DFT results

Calculations on orthorhombic ZrMo2O8 with BSE on r2SCAN yield a linear dichroism at the O 1s absorption edge of 1.68 Mb and a BSE depth of the lowest-energy O K-edge XAS peak below the CBM of 2.1 eV.
With r2SCAN+rVV10, for the best-conducting or the mean polarisation, we obtain for P3 Sc7 in No. 186 (remark: above a zero of ε1 at 0.18 eV that is too damped to count) a lowest plasmon energy ħω_p (highest-conductivity or averaged polarization) of 16.30 eV.
Calculations on B4 O7 Sr1 in No. 31 with hybrid DFT (HSE06) yield a computed Eg (direct) of 9.59 eV and a bandgap calculated with spin–orbit coupling (SOC) of 9.22 eV. When B4 O7 Sr1 (Pmn21) is measured, the optical gap is 10.33 eV (orthorhombic Pmn21, optical absorption edge).
Calculations on Ge1 Pt1 Zn1 in No. 62 with DFT (r2SCAN) yield a shear modulus G of 28 GPa and a Young's modulus E of 76 GPa.
Calculations on AgMg2GaSe4 in I-42m with Boltzmann equation in r2SCAN+rVV10 yield a r2SCAN BTE coherent share of κ_lat at 300 K of 4.04 %, an anisotropy factor κ_lat(max)/κ_lat(min) at T = 300 K from the BTE with the r2SCAN meta-GGA of 1.07, a lattice thermal conductivity along the least conductive direction at 300 K (dispersion-corrected r2SCAN) of 2.27 W m⁻¹ K⁻¹, a mean relative phonon linewidth at 300 K (BTE, r2SCAN) of 1.98 % and a κl,avg (300 K, phonon BTE, r2SCAN) of 2.38 W m⁻¹ K⁻¹.
Calculations on Ca4 Cd1 S5 in No. 160 with hybrid DFT (HSE06) yield a computed Eg (direct) of 3.04 eV.
Calculations on Fe1 Mo1 O7 Sr3 in No. 107 with r2SCAN+U yield a net magnetic moment μ of 0.00 μB/atom.
With DFT (r2SCAN), we obtain for As1 Ge2 Mg2 P3 in No. 5 a net magnetic moment μ of 0.00 μB/atom.
With DFT (r2SCAN), we obtain for the (010) surface of Ho2Ni2Cd3 in Cmmm (no spin) a vacuum work function of 3.59 eV.
With r2SCAN+rVV10, we obtain for the (100) surface plane of Rb2 Se4 Te1 in No. 12 a surface energy γ of 0.31 J m-2.
With r2SCAN+U, we obtain for Co1 Mg2 O8 V2 in No. 64 (remark: without LO-TO splitting) a top zone-centre optical mode of 904 cm⁻¹.
Calculations on Ac1 N1 in No. 186 with DFT (r2SCAN) yield a formation energy per atom of -1.29 eV atom⁻¹.